First-principles data

ZnCdMgO₃ (P6₃mc, No. 186) by PET-OMAD-S (machine-learned potential) -> V/N 13.2 Å³ per atom
LaThN2I (P21/m), at 2 GPa by r²SCAN -> V/N 25.1 Å³ per atom
SrZrAu2 (P4/mmm) by PET-OMat-S (machine-learned potential) -> V/N 23.9 Å³ per atom
ordered Sr₀.₂₅Ca₀.₇₅Te₀.₇₅S₀.₂₅ (Amm2, No. 38) by PET-MAD-S 1.6 (machine-learned potential) -> V/N 31.2 Å³ per atom
alpha-germanium monotelluride (R3m, No. 160) by PET-MAD-S 1.6 (machine-learned potential) -> V/N 27.8 Å³ per atom; vs measured: GeTe (Fm-3m): volume 27.27 Å³/atom (diffraction)
BTe (R3m, No. 160) by SCAN+rVV10 -> V/N 20.9 Å³ per atom
MnCr₂Ti (F4̄3m, No. 216) by LDA -> V/N 11.5 Å³ per atom
SnCdNaKS₄ (I4̄, No. 82) by SCAN -> V/N 26.5 Å³ per atom
HgSb₂F₈ (C2/m, No. 12) by PBEsol -> V/N 16.4 Å³ per atom
AlYAg (P6₃/mmc, No. 194) by PBEsol -> V/N 20.9 Å³ per atom
Zr₂HfS₂Se₂Te₂ (Cm, No. 8) by r2SCAN+D3(BJ) -> V/N 26.9 Å³ per atom
PtNi₂B₃ (C2/m, No. 12) by OFR2 -> V/N 9.7 Å³ per atom
BiSeO (I4/mmm, No. 139), under an applied pressure of 4 GPa by PBEsol -> V/N 19.3 Å³ per atom
SnZnLi₂SeTe₃ (Cm, No. 8) by MACE-MPA-0 (machine-learned potential) -> V/N 30.0 Å³ per atom
Al₃Sr₂Ge (Pmm2, No. 25) by PBEsol -> V/N 26.1 Å³ per atom
AgPdLu₂ (P4/mmm, No. 123), +0.5% uniaxial strain parallel to [110] by r²SCAN -> V/N 21.1 Å³ per atom
BeCdO2 (I-42d), at 3 GPa by PET-MAD-S 1.6 (machine-learned potential) -> V/N 10.1 Å³ per atom
CoRh₂Mo₃ (P6̄m2, No. 187) by mBEEF -> V/N 13.8 Å³ per atom
GaCuAu₄As (P4/mmm, No. 123) by r²SCAN -> V/N 17.6 Å³ per atom
AgTi (Pmma, No. 51) by r²SCAN -> V/N 17.1 Å³ per atom; vs measured: AgTi (P4/mmm): volume 17.17 Å³/atom (diffraction)
SnGe₈C₃ (Pmm2, No. 25) by PET-MAD-S 1.6 (machine-learned potential) -> V/N 18.1 Å³ per atom
InGeTe₂ (R3̄m, No. 166) by HISS -> V/N 27.9 Å³ per atom
L12 Ni₃Ti by optB88-vdW -> V/N 11.7 Å³ per atom; vs measured: Ni3Ti (P63/mmc): volume 11.67 Å³/atom (diffraction)
Zn₆AuCa₂ (P3̄m1, No. 164) by HSE06 -> V/N 19.2 Å³ per atom